formula  symmetry  method  atomic volume [Å3/atom]  observed
orthorhombic Cu$_2$MnGeS$_4$  Fmm2  MACE-MPA-0 (machine-learned potential)  19.3  -
monoclinic tantalum dioxide  P2$_1$/c  GGA-PBEsol  11.5  TaO2 (I41/a): volume = 11.31 Å³/atom (diffraction)
TaN  P-62m  GGA-PBEsol  11.2  volume = 11.34 Å³/atom (diffraction)
tetragonal TiCuSn$_4$  P4/mcc  MACE-MPA-0 (machine-learned potential)  21.4  -
monoclinic MgCd$_2$ZnTe$_3$S  Cm  r²SCAN  30.3  -
orthorhombic CdSnPAs  I2$_1$2$_1$2$_1$  MACE-MPA-0 (machine-learned potential)  27.7  -
tetragonal BaIr$_2$B$_2$  I4/mmm  GGA-PBEsol  17.3  -
orthorhombic VRu$_2$Zn  Immm  GGA-PBEsol  13.1  -
cubic Ca$_2$SiGeO$_6$  Fm-3m  MACE-MPA-0 (machine-learned potential)  10.0  -
tetragonal GdMn$_2$Si$_2$  I4/mmm  SevenNet-0 (machine-learned potential)  15.9  -
AgP2BiSe6  R-3  rev-vdW-DF2  25.7  volume = 25.30 Å³/atom (293 K, diffraction)
monoclinic PtPdV$_6$SiGe$_3$  Pm  PET-OMat-S (machine-learned potential)  14.2  -
monoclinic LiAlP$_2$S$_6$  C2/c  PET-OMat-S+D3(BJ) (machine-learned potential)  19.6  -
Ba3SiS2O3  R3m  r²SCAN  23.6  -
orthorhombic SrCaScAg$_4$Ge$_3$  I2$_1$2$_1$2$_1$  PET-MAD-S 1.6 (machine-learned potential)  21.8  -
Ir3Ni7  C2/m  GGA-PBEsol  11.5  -
cubic BaF2  Fm-3m  r²SCAN  19.8  volume = 19.86 Å³/atom (diffraction)
CaNiIn4  Cmcm  PET-OMat-S (machine-learned potential)  23.1  volume = 22.13 Å³/atom (diffraction)
orthorhombic Ba$_2$Ta$_5$Nb$_3$O$_{12}$  Fmmm  GGA-PBEsol  12.8  -
monoclinic NbMo$_3$Co$_4$Si$_4$  Pm  PET-OMat-S (machine-learned potential)  12.8  -
monoclinic Bi$_6$SeS$_5$Te$_3$  Cm  PET-OMat-S+D3(BJ) (machine-learned potential)  28.4  -
monoclinic Sr$_2$Pd$_2$Zn$_3$  C2/m  r²SCAN+D3(BJ)-ATM  21.5  -
monoclinic calcium metavanadate  C2/m  PET-MAD-S 1.6+D3(BJ) (machine-learned potential)  13.7  -
tetragonal CaPdAlSi$_2$  I-4m2  r²SCAN  17.5  -
rhombohedral ScInO  R-3m  r²SCAN+D3(BJ)  17.4  -
trigonal HfPd$_2$O$_6$  P-31m  SevenNet-0 (machine-learned potential)  11.7  -
orthorhombic Rb$_2$GeClIBr$_2$  Immm  HSE  38.7  -
RbK5As2  P3m1  GGA-PBEsol  37.3  -
orthorhombic InGaAl₃Sb₅  Imm2, no. 44  GGA-PBEsol  30.1  -
orthorhombic HfZr$_5$GaSb$_2$  Amm2  r²SCAN  21.9  -
tetragonal BaMg$_2$Ge$_2$  I4/mmm  r²SCAN  24.7  volume = 24.71 Å³/atom (diffraction)
monoclinic Zn$_4$Sn$_3$SiP$_8$  C2  PET-OMAD-S (machine-learned potential)  21.4  -